First-principles data

Formula  Symmetry  System  Method  Remark  Result  lab value
HfNb2O7  Pa-3  at 6 GPa  hybrid DFT (HSE06)  -  calculated lowest direct band-gap energy E_dir 5.817 eV  -
Li2MgHgF6  R3  +2% uniaxial strain along [0001]  hybrid DFT (HSE06)  -  calculated lowest direct band-gap energy E_dir 5.106 eV  -
tetragonal SnSi₂  I4̄m2, No. 119  +1% biaxial strain in the (001) plane  LMBJ  -  calculated lowest direct band-gap energy E_dir 0.795 eV  -
trigonal ordered InP₀.₇₅As₀.₂₅  P3m1, No. 156  +2.4% uniaxial strain along [0001], other dimensions held  DD-RSH-CAM  -  calculated lowest direct band-gap energy E_dir 0.802 eV  -
hexagonal SrCaNBr  P6₃mc, No. 186  -  GW (G0W0@HSE06)  -  calculated lowest direct band-gap energy E_dir 3.928 eV  -
orthorhombic Mg₄Bi₆O₁₃  Amm2, No. 38  -  hybrid DFT (HSE06)  -  calculated lowest direct band-gap energy E_dir 3.330 eV  -
orthorhombic germanium oxide  Ima2, No. 46  -  r²SCAN+D3(BJ)  -  calculated lowest direct band-gap energy E_dir 4.657 eV  GeO2 (rutile, P42/mnm): band gap = 4.68 eV
cubic Mg₄P₆As₁₂S  I4̄3m, No. 217  -  DFT (LDA)  -  calculated lowest direct band-gap energy E_dir 0.168 eV  -
rhombohedral hafnium diselenide  R3̄m, No. 166  +3% biaxial strain in the (0001) plane  r²SCAN+D3(BJ)  -  calculated lowest direct band-gap energy E_dir 1.656 eV  unstrained HfSe2 (1T, P-3m1): smallest direct gap = 2.02 eV (reflectivity)
hexagonal CaHgO₂  P6₃/mmc, No. 194  -  hybrid DFT (HSE06)  -  calculated lowest direct band-gap energy E_dir 3.718 eV  -
3R-molybdenum diselenide  -  -0.8% uniaxial strain along [0001]  HSE06+D3(BJ)  -  calculated lowest direct band-gap energy E_dir 1.907 eV  unstrained MoSe2 (2H, P63/mmc): smallest direct gap = 1.69 eV (single crystal, 77 K, A exciton series limit, E perpendicular to c, exciton absorption series)
trigonal AlPbO₃  P3̄1m, No. 162  -0.5% uniaxial strain along [11-20]  HSE12  -  calculated lowest direct band-gap energy E_dir 1.841 eV  -
monoclinic CuZnScSe₃  Cm, No. 8  -  HISS  -  calculated lowest direct band-gap energy E_dir 2.678 eV  -
rhombohedral ordered AlP₀.₈Sb₀.₂  R3m, No. 160  -0.5% biaxial strain in the (0001) plane  DFT (r2SCAN)  doubtful: the gap is so narrow that the bands may be crossed or inverted  calculated lowest direct band-gap energy E_dir 1.142 eV  -
Al2B3P4Sb  R3m  -  optB88-vdW  -  calculated lowest direct band-gap energy E_dir 1.009 eV  -
cubic BeZn₃S₄  P4̄3m, No. 215  +0.8% uniaxial strain along [001]  HSEsol  -  calculated lowest direct band-gap energy E_dir 3.857 eV  -
rhombohedral CdB₂GeO₆  R3̄, No. 148  on the lattice of MgB2GeO6  hybrid DFT (HSE06)  -  calculated lowest direct band-gap energy E_dir 6.785 eV  -
brookite titania  Pbca, No. 61  +2.25% shear strain between [100] and [001]  hybrid DFT (HSE06)  -  calculated lowest direct band-gap energy E_dir 3.910 eV; E(ε) − E(0) 1.845 meV atom⁻¹; shear stress 2.524 GPa  unstrained TiO2 (brookite, Pbca): band gap = 3.2 eV
Be2CdHgSe4  I-4  -  DFT-PBEsol  -  calculated lowest direct band-gap energy E_dir 1.304 eV  -
stannite-type Cu₂ZnSiTe₄  -  -  BEEF-vdW  -  calculated lowest direct band-gap energy E_dir 0.175 eV  band gap = 1.47 eV (stannite, 300 K, direct)
orthorhombic strontium tungstate  Cmc2₁, No. 36  -  hybrid DFT (HSE06)  -  calculated lowest direct band-gap energy E_dir 3.350 eV  -
hexagonal RbY₂InS₄  P6̄m2, No. 187  +2% biaxial strain in the (11-20) plane  DFT (r2SCAN)  -  calculated lowest direct band-gap energy E_dir 2.674 eV  -
zinc metagermanate ilmenite  -  +3% biaxial strain in the (11-20) plane, other dimensions held  r²SCAN+D3(BJ)  -  calculated lowest direct band-gap energy E_dir 2.836 eV  -
rhombohedral Ga₂Al₂BP₅  R3m, No. 160  +1.5% biaxial strain in the (10-10) plane  hybrid DFT (HSE06)  -  calculated lowest direct band-gap energy E_dir 1.538 eV  -
monoclinic Mg₂Zn₂SeTe₃  Cm, No. 8  on the lattice of Mg2Zn2STe3  DFT-PBEsol  -  calculated lowest direct band-gap energy E_dir 1.331 eV  -
MgH4O2Cl2  C2/m  -  hybrid DFT (HSE06)  -  calculated lowest direct band-gap energy E_dir 6.815 eV  -
K2HSI  P21/m  -  hybrid DFT (HSE06)  -  calculated lowest direct band-gap energy E_dir 4.613 eV  -
HP1-silicon disulfide  -  +2.4% uniaxial strain along [010], other dimensions held  DFT (LDA)  -  calculated lowest direct band-gap energy E_dir 2.926 eV  -
GaSb  P42/mnm  -  TASK  -  calculated lowest direct band-gap energy E_dir 0.740 eV  GaSb (cubic, F-43m): band gap = 0.7 eV (300 K)
orthorhombic barium titanium oxide  C222₁, No. 20  -  RS-DDH  -  calculated lowest direct band-gap energy E_dir 3.829 eV  BaTiO3 (P4mm): smallest direct gap = 3.05 eV (298 K, optical absorption)
K2InBiIBr5  P1  -  hybrid DFT (HSE06)  -  calculated lowest direct band-gap energy E_dir 1.838 eV  -
LiMgZrAu  F-43m  -  DFT-PBEsol  -  calculated lowest direct band-gap energy E_dir 0.301 eV  -